DFT results

Q: What does PBE give for Au2CuClBr2 in P3m1?
A: The volume is 22 Å³ per atom.

Q: What does PET-MAD-S 1.6 (machine-learned potential) give for C15 SrPd2?
A: The bulk modulus is 91 GPa.

Q: What does PET-OMat-S (machine-learned potential) give for Pb3HgMgTe5 in R3m (+1.6% [0001] uniaxial strain)?
A: The volume is 33 Å³ per atom.

Task: estimate the vdW-DF-cx result for PtWS4 in P2/m.
Answer: volume 18 Å³ per atom

Task: estimate the LDA result for Sn7Si in P3m1 (+1.5% biaxial strain in the (0001) plane).
Answer: calculated band gap 0.0 eV

Measurements on unstrained AlSb (F-43m) find a smallest direct gap of 2.22 eV (300 K).
Task: estimate the LDA result for wurtzite AlSb in P63mc (-0.75% biaxial strain in the (10-10) plane).
Answer: calculated smallest direct gap 0.989 eV

Q: What does PBE give for Sc2InN3 in P-3m1 (at 1.5 GPa)?
A: The hole mass (harmonic mean over directions) is 0.409 m_e.

Task: estimate the PBE result for In2S3 in R-3c.
Answer: lowest optical phonon at the zone centre (negative if imaginary) 58.88 cm⁻¹

Q: What does PBE give for LiAgGeO3 in Pmm2 (+1% [001] uniaxial strain)?
A: The lattice constant a is 3.080 Å, the lattice constant b is 10.65 Å, the lattice constant c is 5.161 Å, the density is 4.618 g/cm³, the mean distance to the nearest neighbour is 1.870 Å and the shortest distance from Ag to its first shell of neighbours is 2.241 Å.

Measurements on unstrained SiC (P3m1) find a volume of 10.34 Å³/atom (diffraction).
Task: estimate the MEAM (force field) result for 21R-SiC in R3m (+1.6% (10-10) biaxial strain).
Answer: volume 11 Å³ per atom

In experiments on GaN (F-43m), the highest zone-centre phonon is 552 cm⁻¹.
Task: estimate the PBEsol result for zinc-blende GaN in F-43m (remark: without LO-TO splitting).
Answer: highest zone-center phonon frequency 537 cm⁻¹

Task: estimate the LDA result for Mg3Zn5O8 in Pm.
Answer: volume 11 Å³ per atom

Task: estimate the revTPSS result for Ag7In3 in C2.
Answer: volume 18 Å³ per atom

Task: estimate the HSEsol result for La2MnSiO6 in P-1 (remark: not the ground state).
Answer: largest spin moment on one atom 4.187 μB

As measured, unstrained K6Si2O7 (P21/c) has a volume of 17.05 Å³/atom (diffraction).
Q: What does r²SCAN give for K6Si2O7 in P21/c (+2.4% [010] uniaxial strain)?
A: The volume is 17 Å³ per atom.

Q: What does PBE give for NaAgCl2 in P4/mmm?
A: The lowest optical phonon at the zone centre (negative if imaginary) is 49.66 cm⁻¹, the mean electronic relative permittivity is 3.708, the long-wavelength refractive index (mean over directions) is 1.926 and the birefringence (extraordinary less ordinary index) is 0.006.

Q: What does r²SCAN+rVV10 give for Al2NBr in P-6m2 (lattice parameters set to Ga2NBr values)?
A: The mean distance to the nearest neighbour is 2.265 Å and the mean distance from the Al site to its 3 nearest neighbours is 2.265 Å.

Task: estimate the MACE-MPA-0 (machine-learned potential) result for B4Ge in R-3m.
Answer: volume 10 Å³ per atom

Q: What does PBE give for CrN in P-6m2 (lattice parameters set to WN values)?
A: The net magnetic moment is 0.4 μB per atom.

Task: estimate the PW91 result for TiC2O6 in C222.
Answer: mean electron effective mass 1.97 electron masses

Measurements on AlP (F-43m) find a static permittivity of 9.8 (zincblende).
Q: What does PBEsol give for cubic AlP?
A: The static dielectric constant is 10.

Q: What does HSE06@PBE give for SnGe3TeSe3 in Pm?
A: The calculated smallest direct gap is 1.130 eV.

Task: estimate the PBEsol result for BaZn2Sn2 in P4/nmm (+2% (001) biaxial strain).
Answer: strain normal to the (001) plane -1.675 %

Q: What does PBE give for a sheet of FeNbSe4?
A: The work function is 4.7 eV.

Q: What does PBE give for ordered W0.5Mo0.5O3 in P21/m?
A: The shortest distance from Mo to its first shell of neighbours is 1.725 Å and the longest distance from Mo to its first shell of neighbours is 1.905 Å.

Experiment gives GaAs (F-43m) a formation enthalpy of -71 kJ/mol (298 K).
Task: estimate the PET-MAD-S 1.6 (machine-learned potential) result for GaAs in P63/mmc.
Answer: formation energy 0.0 eV per atom

Q: What does PBEsol give for MnCo2Ni in Pmm2?
A: The density of states within about 0.2 eV of the Fermi level is 1.520 states/eV per atom, the mean Fermi velocity is 1.810 10⁵ m/s, the spin polarisation near the Fermi level is 17.34 % and the largest spin moment on one atom is 2.217 μB.

Task: estimate the Stillinger-Weber (force field) result for Cd2ZnSe3 in P3m1 (+0.75% (11-20) biaxial strain).
Answer: volume 26 Å³ per atom

Q: What does r²SCAN give for ZrO2 in P42/nmc (+1.2% [110] uniaxial strain) (remark: doubtful)?
A: The hole mass (harmonic mean over directions) is 1.462 m_e.

Task: estimate the PBE result for CsCdF2I in Pmmm (+0.5% (001) biaxial strain).
Answer: mean electron effective mass 0.37 electron masses

Q: What does PBE give for Pb4MgS4Se in Cm?
A: The formation energy is -0.8 eV per atom.

Task: estimate the r²SCAN+rVV10 result for Ti3Mo5N8 in Pmm2 (-1.5% [001] uniaxial strain).
Answer: density of states within about 0.4 eV of the Fermi level 0.300 states/eV per atom